First-principles data

AlInN2 in P-4m2
functional: PW91
volume: 13.1 Å³/atom

SrZnAsI in Pmm2
functional: PBE+D3(BJ)
volume: 37.6 Å³/atom

Bi5Sb3Se12 in Pm
functional: GFN1-xTB (tight binding)
volume: 24.4 Å³/atom

cubic Ca₃CTe in Pm3̄m, no. 221
functional: RPBE
volume: 26.3 Å³/atom

orthorhombic HfTiSe₄ in Cmmm, no. 65, ε_[100] = +4.5%, uniaxial
functional: r²SCAN
volume: 25.1 Å³/atom

Nb3WO8 in Cmmm
functional: PET-OMat-S (machine-learned potential)
volume: 12.4 Å³/atom

GeSi4C4Sn in Imm2, +3% biaxial strain in the (001) plane
functional: GGA-PBEsol
volume: 13.4 Å³/atom

monoclinic BiSb₃SeTe₅ in Cm, no. 8, +1.2% biaxial strain parallel to (100)
functional: MACE-MPA-0+D3(BJ) (machine-learned potential)
volume: 31.5 Å³/atom

monoclinic Ta₆O₁₃ in C2/m, no. 12, +0.8% biaxial strain parallel to (001)
functional: GGA-PBE
volume: 13.9 Å³/atom

orthorhombic Cu₂FI in Pmc2₁, no. 26
functional: GGA-PBE
volume: 22.5 Å³/atom

monoclinic SnSi₃C₂Ge₂ in Pm, no. 6
functional: GGA-PBE
volume: 16.3 Å³/atom

SnSiC2 in P63mc
functional: PET-OMat-S (machine-learned potential)
volume: 13.4 Å³/atom

wurtzite indium antimonide in P6₃mc, no. 186
functional: r2SCAN+rVV10
volume: 34.8 Å³/atom
experiment: InSb (F-43m): volume 33.85 Å³/atom (diffraction)

rhombohedral MgCdSnGeO₆ in R3, no. 146, ε_[11̄00] = -2%, uniaxial
functional: GGA-PBEsol
volume: 10.9 Å³/atom

orthorhombic TiNb₅N₆ in Cmmm, no. 65
functional: r²SCAN
volume: 10.6 Å³/atom

monoclinic NbVW₂ in C2/m, no. 12
functional: SevenNet-l3i5 (machine-learned potential)
volume: 15.9 Å³/atom

cubic CoNi₃Si₈ in Pm3̄m, no. 221, -0.75% biaxial strain parallel to (001)
functional: MACE-MPA-0 (machine-learned potential)
volume: 13.2 Å³/atom

InGaN2 in P3m1, +1% biaxial strain in the (0001) plane
functional: SevenNet-l3i5 (machine-learned potential)
volume: 14.1 Å³/atom

cubic HfTa₂ in Fd3̄m, no. 227
functional: vdW-DF-cx
volume: 19.5 Å³/atom

orthorhombic In₈P₃As₅ in Amm2, no. 38, Amm2-type order, 54% pairs of dissimilar atoms
functional: SevenNet-0 (machine-learned potential)
volume: 28.2 Å³/atom

orthorhombic TaHfW₂N₄ in Pmm2, no. 25, Pmm2-type order, 22% pairs of dissimilar atoms
functional: r²SCAN
volume: 10.7 Å³/atom

trigonal AuAgBrI in P3m1, no. 156
functional: PBE+D3
volume: 28.0 Å³/atom

TiSiO4 in I41md
functional: GGA-PBEsol
volume: 9.1 Å³/atom

tetragonal TaCuAl₂ in I4/mmm, no. 139
functional: PET-OMat-S (machine-learned potential)
volume: 15.5 Å³/atom